Simulation summary

Q: What does DFT (r2SCAN) give for ScTe$_2$ (space group No. 164)?
A: The volume is 31.3 Å³/atom.

Task: estimate the DFT (r2SCAN) result for SrLa2Be2P4ON10 (space group P4bm).
Answer: volume 11.6 Å³/atom

Task: estimate the DFT (r2SCAN) result for CuNi6O12 (space group I-4m2).
Answer: volume 9.9 Å³/atom

Task: estimate the DFT (r2SCAN) result for TiN.
Answer: volume 9.5 Å³/atom
As measured, it has a volume of 9.51 Å³/atom (diffraction).

Task: estimate the r2SCAN+rVV10 result for Cs3Bi (space group Fm-3m).
Answer: volume 49.0 Å³/atom

Task: estimate the r2SCAN+rVV10 result for Sn4Te3Se (space group Pm).
Answer: volume 31.0 Å³/atom

Q: What does DFT (r2SCAN) give for SiBC$_2$ (space group No. 115)?
A: The volume is 8.5 Å³/atom.

Q: What does DFT (PBEsol) give for Mg$_{13}$GeO$_{12}$ (space group No. 166)?
A: The volume is 10.0 Å³/atom.

Q: What does hybrid DFT (HSE06) give for CaPt$_2$SnO$_6$ (space group No. 10)?
A: The volume is 12.2 Å³/atom.

Task: estimate the DFT (r2SCAN) result for dolomite CaMg(CO$_3$)$_2$.
Answer: volume 10.6 Å³/atom
Experimentally, it has a volume of 10.69 Å³/atom (diffraction).

Q: What does DFT (r2SCAN) give for KCo$_2$As$_2$ (space group No. 139)?
A: The volume is 19.1 Å³/atom.

Task: estimate the r2SCANh result for LaAlTiSnO$_6$ (space group No. 146).
Answer: volume 11.5 Å³/atom

Q: What does DFT (r2SCAN) give for Ba$_2$SrO$_3$ (space group No. 71)?
A: The volume is 19.9 Å³/atom.

Task: estimate the revTPSS result for TaV2Si6 (space group C222).
Answer: volume 13.1 Å³/atom

Task: estimate the DFT (r2SCAN) result for Sc$_2$CuN (space group No. 166).
Answer: volume 14.8 Å³/atom

Q: What does DFT (r2SCAN) give for Mn$_2$Si (space group No. 189)?
A: The volume is 13.0 Å³/atom.

Task: estimate the DFT (r2SCAN) result for Hf$_4$TiAl$_3$C$_7$ (space group No. 156).
Answer: volume 11.8 Å³/atom

Q: What does r2SCAN+U give for Be$_{19}$CrO$_{20}$ (space group No. 164)?
A: The volume is 7.0 Å³/atom.

Q: What does DFT (r2SCAN) give for Mn2BPN4 (space group I-4)?
A: The volume is 9.2 Å³/atom.

Task: estimate the DFT (r2SCAN) result for LiBO2 (space group I-42d).
Answer: volume 7.1 Å³/atom
As measured, LiBO2 (P21/c) has a volume of 9.26 Å³/atom (diffraction).

Task: estimate the hybrid DFT (HSE06) result for Cu2In2TeS3 (space group C2).
Answer: volume 23.6 Å³/atom

Q: What does DFT (r2SCAN) give for In$_2$SnTe$_3$ (space group No. 71)?
A: The volume is 31.0 Å³/atom.

Q: What does DFT (r2SCAN) give for SrMg$_2$F$_6$ (space group No. 62)?
A: The volume is 12.7 Å³/atom.

Q: What does r2SCAN+rVV10 give for BaSi$_2$O$_5$ (space group No. 62)?
A: The volume is 14.8 Å³/atom.
When it is measured, the volume is 15.05 Å³/atom (diffraction).